First-principles data

[HSE06@PBE] CdSnO3 [C2/m], (010) plane strained biaxially by +2%: theoretical smallest direct gap = 1.910 eV; vs measured: unstrained CdSnO3 (Pnma): band gap = 3.0 eV (powder)
[r²SCAN+D3(BJ)] In2GaAlP4 [Cm]: hole mass (harmonic mean over directions) = 0.241 m_e
[LDA] B2 MgY [Pm-3m]: density of states within about 0.2 eV of the Fermi level = 1.199 states/eV per atom, mean Fermi velocity = 2.887 10⁵ m/s
[GGA-PBEsol] SrCaSn2O6 [P4/mmm]: theoretical smallest direct gap = 1.601 eV
[GGA-PBE] WMoSi4 [P4/mmm]: volume = 13.7 Å³ per atom
[r²SCAN+rVV10] Mo2STe3 [Imm2], (010) plane strained biaxially by -0.5%: volume = 23.9 Å³ per atom
[LDA] HfTiGeSi3 [C2], +3% shear strain between [001] and [010]: density of states within about 0.2 eV of the Fermi level = 0.337 states/eV per atom, energy relative to the unstrained cell = 3.238 meV/atom, shear stress = 2.334 GPa
[PBE+U] GdNi2B2 [C2/c]: formation energy = -0.52 eV per atom
[GGA-PBE] WSiC2 [P3m1], (0001) plane strained biaxially by +1.5%: volume = 12.0 Å³ per atom
[LDA] cubic BaZrO3: electron effective mass = 0.47 electron masses
[GGA-PBEsol] cubic WO3, -2.4% axial strain in the [111] direction: lowest optical phonon at the zone centre (negative if imaginary) = -263.6 cm⁻¹
[GGA-PBE] AlN, (0001) plane strained biaxially by +0.5%: volume = 10.8 Å³ per atom; vs measured: unstrained AlN (P63mc): volume = 10.43 Å³/atom (diffraction)
[PBE+rVV10L+U] BiTiO3 [Pm-3m], pressure: 2 GPa: density of states within about 0.2 eV of the Fermi level = 0.453 states/eV per atom
[r²SCAN] ScNiP [F-43m]: lowest optical phonon at the zone centre (negative if imaginary) = 248.0 cm⁻¹
[GGA-PBEsol] TiPO4 [Cmcm], (010) plane strained biaxially by -0.5%: energy relative to the unstrained cell = 0.551 meV/atom, mean in-plane stress, positive in tension = -1.334 GPa
[GGA-PBE] Sn2GeTe3 [P-3m1], +2% uniaxial strain along [0001], other dimensions held: mean distance to the nearest neighbour = 3.131 Å, shortest distance from Te to its first shell of neighbours = 3.057 Å, longest distance from Te to its first shell of neighbours = 3.212 Å
[PBE+U] NaMnF3 [Pnma]: volume = 13.3 Å³ per atom; vs measured: volume = 12.76 Å³/atom (diffraction)
[r²SCAN] Al2PAs [R3m]: theoretical smallest direct gap = 2.582 eV
[GGA-PBEsol] SrZrSi2 [Amm2]: lattice constant a = 3.770 Å, lattice constant b = 4.046 Å, lattice constant c = 11.48 Å, density = 4.457 g/cm³, mean distance to the nearest neighbour = 2.664 Å, shortest distance from Zr to its first shell of neighbours = 2.796 Å
[r²SCAN+D3(BJ)] WMo3S6Se2 [Cm], at 4 GPa: volume = 17.4 Å³ per atom
[GW (G0W0@PBE)] zinc-blende SnC: theoretical band gap = 1.33 eV
[vdW-DF2] RuNiBi2 [P-3m1], (0001) plane strained biaxially by -0.8%: volume = 23.0 Å³ per atom
[GGA-PBEsol] Ni2Cu [P-3m1]: formation energy = 0.03 eV per atom
[GGA-PBEsol] MoPC [Pmm2] (remark: doubtful: it includes the strain energy of another functional's geometry): formation energy = 0.59 eV per atom
[GGA-PBE] HfZrO4 [I-4m2]: formation energy = -3.51 eV per atom
[GGA-PBEsol] hexagonal Ag2O, +2% axial strain in the [11-20] direction: density of states at the Fermi level = 0.668 states/eV per atom, mean Fermi velocity = 3.682 10⁵ m/s, energy relative to the unstrained cell = 0.634 meV/atom, uniaxial stress, positive in tension = 0.896 GPa
[GGA-PBEsol] Co4GeSi3 [P21] (remark: doubtful): density of states within about 0.4 eV of the Fermi level = 0.370 states/eV per atom
[PET-OMAD-S (machine-learned potential)] Ta3Al5 [Pmmm]: shear modulus (Hill average) = 85.58 GPa, Young's modulus (Hill average) = 214.1 GPa
[GGA-PBE] GaAs, (001) plane strained biaxially by -2% (remark: without LO-TO splitting): highest zone-center phonon = 265 cm⁻¹; vs measured: unstrained GaAs (F-43m): highest zone-centre phonon = 269.1 cm⁻¹ (polycrystal, 295 K, micro-Raman)
[WC] Cu2CoNi [P2/m]: density of states within about 0.2 eV of the Fermi level = 1.054 states/eV per atom, mean Fermi velocity = 2.521 10⁵ m/s, spin polarisation near the Fermi level = -64.25 %, largest spin moment on one atom = 1.677 μB
[LDA] CuAu-I GaAlAs2 (remark: doubtful): electron effective mass = 0.14 electron masses
[GGA-PBEsol] SiGe5N8 [Pm], (001) plane strained biaxially by -2.4%: volume = 11.9 Å³ per atom